First-principles data

MACE-MPA-0 (machine-learned potential) predicts that VFe5Sn2Ge2 in #8 has a bulk modulus B0 of 89 GPa.
SevenNet-0 (machine-learned potential) gives NbSi5C6 in #156 a bulk modulus B0 of 204 GPa.
DFT-PBE predicts that LiTlF4 in #166 has a bulk modulus B0 of 58 GPa.
DFT-PBE predicts that Heusler TaRu2Al has a bulk modulus B0 of 241 GPa.
SevenNet-l3i5 (machine-learned potential) gives InC in #225 (on the lattice of InN) a bulk modulus B0 of 205 GPa.
DFT-r2SCAN gives Cu2ZnGeTe4 in #121 a bulk modulus B0 of 54 GPa.
MACE-MPA-0 (machine-learned potential) gives ordered W0.25Mo0.75N in #156 (P3m1 order with 12% unlike pairs) a bulk modulus B0 of 434 GPa.
PET-OMat-S (machine-learned potential) predicts that Co2CTe in #31 has a bulk modulus B0 of 138 GPa.
DFT-PBEsol gives Ta2CP in P63/mmc a bulk modulus B0 of 256 GPa.
PET-OMat-S (machine-learned potential) gives NbWCo4 in F-43m a bulk modulus B0 of 227 GPa.
DFT-r2SCAN predicts that rocksalt TiN (on the lattice of GaN) has a bulk modulus B0 of 309 GPa. When unstrained TiN (cubic, Fm-3m) is measured, the bulk modulus is 325 GPa.
MACE-MPA-0 (machine-learned potential) predicts that GaBP2 in #160 has a bulk modulus B0 of 95 GPa.
GFN1-xTB (tight binding) predicts that Ga6PAs5 in #156 has a bulk modulus B0 of 58 GPa.
PET-OMAD-S (machine-learned potential) gives TiSnS4 in I-4 a bulk modulus B0 of 13 GPa.
DFT (LDA) gives PbSnTe2 in #166 a bulk modulus B0 of 50 GPa.
MACE-MPA-0 (machine-learned potential) predicts that Ag2CaO2 in #15 has a bulk modulus B0 of 37 GPa.
revPBE predicts that C15 HfZn2 in Fd-3m has a bulk modulus B0 of 105 GPa.
PBE+D3(BJ) predicts that RbPb2I5 in #140 has a bulk modulus B0 of 17 GPa.
SevenNet-0 (machine-learned potential) predicts that YGa3N4 in #221 has a bulk modulus B0 of 202 GPa.
MACE-MPA-0 (machine-learned potential) predicts that TiNbS4 in #65 (remark: doubtful: the cell is unstable against strain in DFT) has a bulk modulus B0 of 79 GPa.
PBE+D3 gives L12 LaPb3 in #221 a bulk modulus B0 of 50 GPa.
SevenNet-0 (machine-learned potential) gives Al2GaBNAs3 in #38 a bulk modulus B0 of 76 GPa.
PET-OMAD-S (machine-learned potential) gives WMo3Ir2Pt2 in Pmm2 a bulk modulus B0 of 307 GPa.
PET-OMat-S (machine-learned potential) predicts that Ti5W3 in #229 has a bulk modulus B0 of 156 GPa.
PBE+D4 predicts that InTe in #194 (at 2 GPa) has a bulk modulus B0 of 37 GPa. In experiments on InTe (I4/mcm), the bulk modulus is 28.7 GPa (high-pressure diffraction).
PET-OMat-S (machine-learned potential) predicts that FeCoNi2 in #51 has a bulk modulus B0 of 180 GPa.
DFT-r2SCAN predicts that B2 NiMn has a bulk modulus B0 of 151 GPa.
PET-OMAD-S (machine-learned potential) predicts that Cs2SnGeI6 in #83 has a bulk modulus B0 of 18 GPa.
EAM (force field) predicts that CsCl-type FeAl has a bulk modulus B0 of 80 GPa. As measured, it has a bulk modulus of 152 GPa (B2).
PET-OMAD-S (machine-learned potential) gives hcp Ag in #194 a bulk modulus B0 of 115 GPa. In the lab, Ag (Fm-3m) shows a bulk modulus of 103.6 GPa.
EAM (force field) predicts that Fe4Pd in #139 has a bulk modulus B0 of 173 GPa.
PET-OMat-S (machine-learned potential) gives wurtzite InSb in #186 a bulk modulus B0 of 40 GPa. In experiments on InSb (F-43m), the bulk modulus is 46.9 GPa (298 K, from single-crystal elastic constants).